First-principles data

CsRb5O3 [Amm2, orthorhombic] | HSE06 | calculated band-gap energy 2.86 eV
dilithium carbonate [P3121, trigonal] | PBE0 | calculated band-gap energy 8.52 eV; vs measured: Li2CO3 (C2/c): optical gap 7.5 eV (roughly, between 7.1 and 7.6 eV by the onset's assumed shape, at 295 K, by reflection electron energy loss spectroscopy)
K2CuMoF6 [P-3m1, trigonal] | r²SCANh | calculated band-gap energy 2.75 eV
CsCoCl4 [C2/c, monoclinic] | HSE06 | calculated band-gap energy 3.32 eV
MnTiF5 [C2/c, monoclinic] | r²SCAN+U | calculated band-gap energy 2.07 eV
BaSiH2 [P21/m, monoclinic] | HSE06 | calculated band-gap energy 0.10 eV
KLaTc2O6 [P4/mmm] | r2SCAN | calculated band-gap energy 1.44 eV
Zn2NI [Pnma, orthorhombic] | HSE06 | calculated band-gap energy 2.86 eV
NaBiTe2 [R-3m, rhombohedral] | r²SCAN+rVV10 | calculated band-gap energy 1.41 eV
Sr2InNbO6 [P21/c, monoclinic] | HSE06 | calculated band-gap energy 5.28 eV
bismuth selenide bromide [Pnma, orthorhombic] | DD-r²SCANH with spin-orbit coupling | calculated band-gap energy 1.72 eV; vs measured: optical gap 1.5 eV (light polarised E parallel to c)
quadruple perovskite calcium copper ruthenate | PBE | calculated band-gap energy 0.00 eV
CaY2HfO6 [R3, rhombohedral] | HSE06 | calculated band-gap energy 6.41 eV
Fe2GaGeN4 [I-4, tetragonal] | r2SCAN | calculated band-gap energy 0.00 eV
Mn3Ir3Ge2B [P-6, hexagonal] | r2SCAN | calculated band-gap energy 0.00 eV
CeMgCo4 [F-43m, cubic] | PBE | calculated band-gap energy 0.00 eV
Cu2B2SeS3 [C2, monoclinic] | HSE06 | calculated band-gap energy 2.54 eV
PtThO [I41/amd] | HSE06 | calculated band-gap energy 0.00 eV
Heusler Ru2TaGa [Fm-3m] | r2SCAN | calculated band-gap energy 0.00 eV
nitrogen(IV) oxide [R3m, rhombohedral] | HSE06 | calculated band-gap energy 2.31 eV
CaVF5 [C2/c, monoclinic] | r²SCAN+U | calculated band-gap energy 1.88 eV
Fe2VSi [Fm-3m] | PBE | calculated band-gap energy 0.00 eV
K2Cu2TeO6 [C2/m, monoclinic] | r2SCAN | calculated band-gap energy 1.56 eV
NiCo2FeSe4 [I-4] | r2SCAN | calculated band-gap energy 0.00 eV